{"formula": "tetrataenite (NiFe)", "case": "+1.5% biaxial strain in the (110) plane", "xc": "DFT-r2SCAN", "minimum optical phonon frequency ω_min at the Γ point (imaginary modes negative) [1/cm]": 199.0}
{"formula": "Bi4O7", "sg": "P-1", "xc": "DFT-r2SCAN", "remark": "without LO-TO splitting", "highest-frequency Γ mode without LO–TO splitting [1/cm]": 650}
{"formula": "cotunnite (PbCl2)", "xc": "PET-OMAD-S (machine-learned potential)", "average volume per atom [A^3/atom]": 25.6, "measured": "volume 25.91 Å³/atom (diffraction)"}
{"formula": "Ca6ZrSe8", "sg": "Fm-3m", "case": "-2.4% biaxial strain in the (111) plane", "xc": "DFT-HSE06", "calculated minimum vertical band gap [eV]": 2.383}
{"formula": "RuAl", "sg": "Pmmn", "xc": "PBEsol+DMFT", "largest persistent d-electron local moment in the paramagnet [Bohr magnetons]": 0.221, "max. d-shell μ_inst [Bohr magnetons]": 1.504, "effective mass enhancement": 1.274}
{"formula": "LiLu2RuO6", "sg": "P21/c", "xc": "r2SCAN-L", "net magnetic moment μ [μ_B/atom]": 0.30}
{"formula": "YZrCu2", "sg": "Fm-3m", "xc": "DFT-r2SCAN", "calculated electronic band gap [eV]": 0.00}
{"formula": "CaPb2BrCl5", "sg": "Cm", "xc": "r2SCAN+rVV10", "hole conductivity effective mass (directional harmonic mean) [mₑ]": 2.427, "maximum phonon frequency at Γ (simulation cell) [1/cm]": 247.0, "ΔH_mix relative to CaPb2Br6 (C2/m) and CaPb2Cl6 (C2/m) [meV per atom]": 1.768}